Computed values

- tetragonal WSi2 (I4/mmm), +1% uniaxial strain along [001]: GGA-PBEsol atomic volume 13.5 Å^3/atom [lab value: unstrained WSi2 (I4/mmm): volume 13.48 Å³/atom (diffraction)]
- ordered Ge0.5Sn0.5Se0.5Te0.5 (P-6m2): r2SCAN+rVV10 atomic volume 34.3 Å^3/atom
- Sn2S3Se (Ima2), +1% biaxial strain in the (001) plane: GGA-PBE atomic volume 25.6 Å^3/atom
- ZrTaCSi (R3m): GGA-PBE atomic volume 15.1 Å^3/atom
- NiSi (Pmmn), -0.75% uniaxial strain along [100]: r²SCAN atomic volume 11.3 Å^3/atom [lab value: unstrained NiSi (Pnma): volume 12.15 Å³/atom (diffraction)]
- ordered InTe0.375Se0.375S0.25 (Pm), (001) in-plane biaxial strain of +1%: PBE+D3(BJ) atomic volume 31.1 Å^3/atom
- K2AgAlCl6 (Fm-3m), (001) in-plane biaxial strain of +1.6%: GGA-PBE atomic volume 26.6 Å^3/atom
- Zr2TiO6 (P-3m1), P = 3 GPa: rigid-ion Morse (force field) atomic volume 10.6 Å^3/atom
- ordered Ge0.8Si0.2 (Imma), (001) in-plane biaxial strain of +1.5%: GFN1-xTB (tight binding) atomic volume 24.2 Å^3/atom
- ordered Hf0.25Ti0.75O2 (C222): DFT-LDA atomic volume 11.7 Å^3/atom
- LaYPt4Ga4 (P4mm), P = 16 GPa: r²SCAN atomic volume 17.1 Å^3/atom
- GaSbSeTe2 (C2/m): DFT-LDA atomic volume 26.8 Å^3/atom